First-principles data

Compound, Space group, Case, observed, Theory, Remark, Result
AuAg2Bi2, Cmce, -1.2% biaxial strain in the (100) plane, -, r²SCAN, -, average volume per atom 23.3 Å³/atom
intermetallic TiCu, "P-6m2, no. 187", -, -, GGA-PBE, -, DOS near E_F (about ±0.2 eV) 1.183 states/eV per atom; Fermi velocity averaged over the Fermi surface 2.725 10⁵ m/s
AlN (aluminum nitride), "P6_3/mmc, no. 194", atoms initially in the NiAs-type arrangement, "AlN (P63mc): electronic permittivity 4.6, refractive index 2.11 (at 1550 nm, 300 K)", GGA-PBEsol, -, "lowest zone-center optical phonon frequency (negative if imaginary) 200.1 cm^-1; average ε_∞ 5.288; n_avg (long-wavelength limit, mean over directions) 2.300"
ZrMoCN, "P3m1, no. 156", -, -, WC, -, DOS near E_F (about ±0.2 eV) 0.751 states/eV per atom; Fermi velocity averaged over the Fermi surface 2.874 10⁵ m/s
MnCuSb, F-43m, on the lattice of MnPtSb, "unstrained MnCuSb (F-43m): bulk modulus 58.2 GPa (powder, synchrotron XRD in a diamond anvil cell)", GGA-PBEsol, -, incompressibility 60 GPa
2H-AlP, -, -, "AlP (zincblende, F-43m): smallest direct gap 3.62 eV (298 K)", GW (G0W0 from PBE), -, "calculated direct gap E_g,dir 3.312 eV"
SnSi3Ge4, "Pmm2, no. 25", -, -, LDA, -, lowest zone-center optical phonon frequency (negative if imaginary) 55.91 cm^-1
HgS (mercury sulfide), "P3_121, no. 152", -, "band gap 2.1 eV (cinnabar (alpha), direct)", GGA-PBE, -, calculated energy band gap 0.00 eV
Mg3AsBi, "Cmme, no. 67", 2 GPa, -, r²SCAN+D3(BJ), -, DOS near E_F (about ±0.2 eV) 0.231 states/eV per atom
Ga3P2As, "P3m1, no. 156", -, -, GFN1-xTB (tight binding), -, incompressibility 65 GPa
B2Al4PAs5, Cm, -, -, GGA-PBEsol, -, average volume per atom 19.1 Å³/atom
HfSi2O6, "C222, no. 21", -0.8% biaxial strain parallel to (100), -, GGA-PBE, -, average volume per atom 17.4 Å³/atom
TiWN (titanium tungsten nitride), "P3m1, no. 156", "+3% strain along the [0001] axis, no transverse cell relaxation", -, revPBE, -, DOS near E_F (about ±0.2 eV) 0.472 states/eV per atom; Fermi velocity averaged over the Fermi surface 5.001 10⁵ m/s
PtNi3Ge2Si2, "Pm, no. 6", +1% strain applied along the [001] axis, -, r²SCAN, -, DOS near E_F (about ±0.2 eV) 0.288 states/eV per atom
V4CN3, "Pm-3m, no. 221", -, -, GGA-PBEsol, -, average volume per atom 8.5 Å³/atom
TaNbP2, Pmm2, -1% biaxial strain in the (001) plane, -, PET-OMAD-S (machine-learned potential), -, average volume per atom 15.4 Å³/atom
BaPbSn2O6 (barium lead tin oxide), "P4/mmm, no. 123", -1% strain applied along the [110] axis, -, SevenNet-l3i5 (machine-learned potential), -, average volume per atom 14.3 Å³/atom
NbSiC2, Pm, -, -, PET-OMAD-S (machine-learned potential), -, modulus of rigidity (Hill average) 71.24 GPa; Hill-averaged Young's modulus 190.9 GPa; Hill-averaged Poisson ratio 0.340; polycrystalline longitudinal sound velocity 7.709 km/s; polycrystalline shear wave velocity 3.797 km/s; Θ_D (elastic) 551.6 K
ZnCdSSe, "Pm, no. 6", +1% strain applied along the [010] axis, -, GLLB-SC, -, electron effective mass m* 0.14 m_0
epsilon-FeSi, "P2_13, no. 198", 8 GPa, "FeSi (B20, P213) at ambient pressure: band gap 0.06 eV (approximate value)", GW (G0W0 from PBE), "doubtful: the step to a band edge, which was taken from another method's bands, may not hold here", calculated energy band gap 0.20 eV
β-quartz SiO2, -, -0.8% biaxial strain parallel to (0001), unstrained SiO2 (P6222): volume 13.23 Å³/atom (diffraction), BKS (force field), -, average volume per atom 13.7 Å³/atom
MgTe (magnesium telluride), "P6_3mc, no. 186", -, -, revPBE+D3, -, directionally averaged hole effective mass (harmonic mean) 0.485 m_0
PtPd2NiGe4 (platinum palladium nickel germanide), "Pm, no. 6", -3% biaxial strain parallel to (001), -, PET-OMAD-S (machine-learned potential), -, average volume per atom 14.9 Å³/atom
Li2AgCl3 (lithium silver chloride), "Immm, no. 71", -, -, HSE, -, calculated energy band gap 4.16 eV
GeMnO3, "R-3, no. 148", cell parameters taken from GeTiO3, -, HSE, -, net spin moment 0.60 μB per atom
CeRuPO, "P4/nmm, no. 129", 20 GPa, -, GGA-PBEsol, -, average volume per atom 13.8 Å³/atom
PtCoSi (platinum cobalt silicide), "F-43m, no. 216", -, -, GGA-PBEsol, -, DOS near E_F (about ±0.2 eV) 0.539 states/eV per atom; Fermi velocity averaged over the Fermi surface 5.368 10⁵ m/s
V2SSe3, "P3m1, no. 156", cell parameters taken from Mo2SSe3, -, vdW-DF-cx, -, net spin moment 0.28 μB per atom
GeSe, -, "two-dimensional crystal, uniaxial Δa/a_0 = +3%, with a the shortest lattice vector", -, HSE06@PBE, "doubtful: the k-points may have missed a band edge, or a crossing of bands", conduction band minimum below the vacuum level 3.32 eV
zinc blende CuBr, -, +2% strain applied along the [111] axis, unstrained CuBr (F-43m): band gap 3.07 eV (1.6 K), optB86b-vdW, -, "calculated direct gap E_g,dir 0.445 eV"
WMo3Ru12, Pmm2, -, -, PET-OMat-S (machine-learned potential), -, modulus of rigidity (Hill average) 108.6 GPa; Hill-averaged Young's modulus 284.9 GPa
SnGeSi2O8, "P3, no. 143", +1.6% biaxial strain parallel to (0001), -, r²SCAN, -, (0001) out-of-plane strain -0.488 %